rhombohedral Al2AsSb (space group R3m) / DFT-PBE / lattice constant a: 4.226 Å / lattice constant c: 20.75 Å / density: 3.890 g/cm³ / mean distance to the nearest neighbour: 2.541 Å / mean distance from Sb to its 4 nearest neighbours: 2.646 Å
C15 Ni2Sc, Hf-for-Sc substitution (HfSc), 1-in-8 replacement / DFT-PBEsol / lattice constant a: 6.812 Å / mean distance from the doped site to its 16 nearest neighbours: 2.850 Å / change in volume per atom: 0.053 %
tetragonal Cl4Cs2InLi (space group P4mm), S-for-Cl substitution (SCl) (next to 1 Li), 1-in-16 replacement / DFT-PBEsol / lattice constant a: 4.889 Å / lattice constant c: 11.39 Å / mean distance from the doped site to its nearest neighbour: 2.411 Å / change in volume per atom: -0.142 %
Hf2P2S (space group P-3m1) / DFT-PBEsol / lattice constant a: 3.749 Å / lattice constant c: 7.234 Å / density: 8.506 g/cm³ / mean distance to the nearest neighbour: 2.570 Å / shortest distance between two atoms: 2.534 Å
tetragonal Cl4NRe (space group I4), S-for-N substitution (SN), 1-in-4 replacement / r2SCAN+rVV10 / lattice constant a: 8.016 Å / lattice constant c: 4.416 Å / mean distance from the doped site to its nearest neighbour: 2.066 Å / change in volume per atom: 5.493 %
FeCo2 (space group Cmcm) / DFT-PBEsol / lattice constant a: 2.444 Å / lattice constant b: 12.88 Å / lattice constant c: 4.067 Å / density: 9.015 g/cm³ / mean distance to the nearest neighbour: 2.440 Å / shortest distance between two atoms: 2.438 Å
Al (space group Fm-3m) / DFT (r2SCAN) / lattice constant a: 3.995 Å / density: 2.811 g/cm³ / mean distance to the nearest neighbour: 2.825 Å / shortest distance between two atoms: 2.825 Å; vs experiment: a = 4.04 Å, density = 2.7 g/cm³ (cast)
trigonal HfS2Se2Zr (space group P3m1), N-for-S substitution (NS) (next to 3 Zr), 1-in-8 replacement / PBE+D3(BJ) / lattice constant a: 3.633 Å / mean distance from the doped site to its 3 nearest neighbours: 2.063 Å / change in volume per atom: -1.830 %
B20 RuGe (space group P213) / DFT-PBEsol / lattice constant a: 4.830 Å; vs experiment: a = 4.85 Å (cubic)
tetragonal Al2Ti (space group I41/amd), Zn-for-Al substitution (ZnAl) (next to 6 Al and 6 Ti), 1-in-16 replacement / DFT-PBE / lattice constant a: 3.967 Å / lattice constant c: 24.23 Å / mean distance from the doped site to its 12 nearest neighbours: 2.819 Å / change in volume per atom: -0.308 %
Ruddlesden–Popper Ba3O7Zr2, Cl-for-O substitution (ClO) (site 2 of 3), 7.14% Cl doping / DFT-PBEsol / lattice constant a: 4.188 Å / lattice constant c: 22.36 Å / mean distance from the doped site to its 2 nearest neighbours: 2.520 Å / change in volume per atom: 3.635 %
TiPtSiGe (space group Pmn21) / DFT-PBE / lattice constant a: 3.659 Å / lattice constant b: 5.642 Å / lattice constant c: 6.311 Å / density: 8.760 g/cm³ / mean distance to the nearest neighbour: 2.547 Å / shortest distance between two atoms: 2.505 Å
Bi2MnTe4, isolated sheet / DFT (r2SCAN) / lattice constant a: 4.331 Å / height between the outermost atoms: 10.88 Å
GeC3O8 (space group C2) / DFT-PBEsol / lattice constant a: 5.909 Å / lattice constant b: 5.898 Å / lattice constant c: 6.113 Å
hexagonal AuLaSn (space group P63mc), (0001) biaxial strain, ε∥ = +1.2% / DFT-PBEsol / lattice constant a: 4.810 Å / lattice constant c: 7.633 Å; vs experiment: unstrained AuLaSn (LiGaGe-type hexagonal, P63mc): a = 4.738, c = 7.863 Å (single crystal, 296 K, single-crystal XRD)
orthorhombic AsCr (space group Pnma) / DFT-PBEsol / lattice constant a: 5.586 Å / lattice constant b: 3.471 Å / lattice constant c: 6.188 Å / density: 7.027 g/cm³ / mean distance to the nearest neighbour: 2.429 Å / shortest distance between two atoms: 2.429 Å; vs experiment: a = 5.741, b = 3.486, c = 6.222 Å (diffraction, on the paper's own axes), density = 6.81 g/cm³ (B31 (MnP type))